{"compound": "C2HfZr", "space_group": "P4/mmm, tetragonal", "method": "LDA", "volume [Å³/atom]": 12}
{"compound": "copper silver sulfide", "space_group": "Cmcm, orthorhombic", "method": "PET-OMAD-S (machine-learned potential)", "volume [Å³/atom]": 18, "experiment": "volume 18.00 Å³/atom (diffraction)"}
{"compound": "NaCl-type calcium monoselenide", "method": "PET-OMAD-S (machine-learned potential)", "volume [Å³/atom]": 25}
{"compound": "antifluorite sodium monoxide", "method": "PBE", "volume [Å³/atom]": 15, "experiment": "volume 14.25 Å³/atom (diffraction)"}
{"compound": "antifluorite disodium telluride", "method": "SCAN", "volume [Å³/atom]": 32, "experiment": "volume 32.60 Å³/atom (diffraction)"}
{"compound": "α-quartz SiO2", "space_group": "P3121", "method": "PET-OMAD-S (machine-learned potential)", "volume [Å³/atom]": 13, "experiment": "volume 12.56 Å³/atom (diffraction)"}
{"compound": "Au2Ba", "space_group": "P6/mmm, hexagonal", "system": "(10-10) plane strained biaxially by +1%", "method": "MACE-MPA-0 (machine-learned potential)", "volume [Å³/atom]": 30, "experiment": "unstrained Au2Ba (P6/mmm): volume 27.44 Å³/atom (diffraction)"}
{"compound": "vanadium(III) nitride", "space_group": "P-62m, hexagonal", "method": "r2SCAN", "volume [Å³/atom]": 9, "experiment": "VN (Fm-3m): volume 8.82 Å³/atom (293 K, diffraction)"}